Simulation summary

CaGa2As2 in R-3m by PBE+D3(BJ) → volume 23.0 Å^3/atom
Mn1 N2 Si1 in Pna2₁, no. 33 by DFT (r2SCAN) → volume 10.7 Å^3/atom [measured: volume = 10.89 Å³/atom (diffraction)]
Ba in I4/mmm, no. 139 by DFT (PBEsol) → volume 58.6 Å^3/atom [measured: Ba (Im-3m): volume = 63.44 Å³/atom (300 K, diffraction)]
Co1 Sb6 Te2 in P-62m, no. 189, external pressure of 4 GPa by MACE-MPA-0 (machine-learned potential) → volume 25.1 Å^3/atom